Computed values

[DFT (PBE)] BiRuO3 (space group R3c): lattice parameter a = 5.796 Å, c = 12.73 Å, theoretical density = 9.631 g cm⁻³, ⟨dNN⟩ = 2.129 Å, mean nearest-neighbour (NN) distance of ruthenium for a coordination number of 6 = 2.073 Å
[DFT (PBEsol)] Mg2SeSO2 (space group R3m), 1 + 1 superlattice: electronic density of states near the Fermi level (within about 0.4 eV) = 0.246 states/eV per atom
[PBE+D3(BJ)] SiSSe, 2D slab, bilayer, parallel stacking, Se over S (remark: doubtful): CBM depth below vacuum = 5.55 eV
[DFT (PBE)] PdIr (space group P-3m1), 2:2 superlattice: average volume per atom = 14.9 Å³ per atom
[DFT (PBEsol)] iridium: electronic density of states near the Fermi level (within about 0.4 eV) = 0.932 states/eV per atom, Drude plasma energy ħω_p averaged over directions = 10.69 eV, direction-averaged ρλ = 3.678 10⁻¹⁶ Ω m² [experiment: Ir (Fm-3m): product of resistivity and mean free path 3.8 10⁻¹⁶ Ω m² (film, 295 K, by Fuchs' model, Fuchs-Sondheimer fit of resistivity against thickness)]
[MACE-MPA-0 (machine-learned potential)] TiWAl4 (space group F-43m): average volume per atom = 15.1 Å³ per atom
[DFT (PBE)] CaMgAsI (space group Pmm2) (remark: doubtful: it includes the strain energy of another functional's geometry): formation energy per atom = -0.92 eV/atom
[PBE+D3(BJ)] InSbSeTe2, sheet, two layers, turned 180°, Te over In: lattice parameter a = 4.181 Å, ⟨dNN⟩ = 2.931 Å, thickness excluding van der Waals radii = 16.48 Å, interlayer separation d (center to center) = 9.684 Å
[MACE-MPA-0 (machine-learned potential)] PdNiSiGe (space group Pm), 1:1 superlattice: bulk modulus K = 137 GPa
[r2SCAN+D3(BJ)] TaNbW2S4Se4 (space group Pm), 1:1 superlattice: theoretical density = 7.504 g cm⁻³, ⟨dNN⟩ = 2.460 Å, lattice parameter a = 5.745 Å, b = 3.318 Å, c = 12.80 Å, conventional unit-cell parameter β = 100.1 degrees
[HSE06@PBE] InGaSSe, sheet, two layers, turned 180°, Se over a hollow: ionization energy = 6.27 eV
[DFT (PBEsol)] PbCdSeTe (space group R3m): average volume per atom = 28.5 Å³ per atom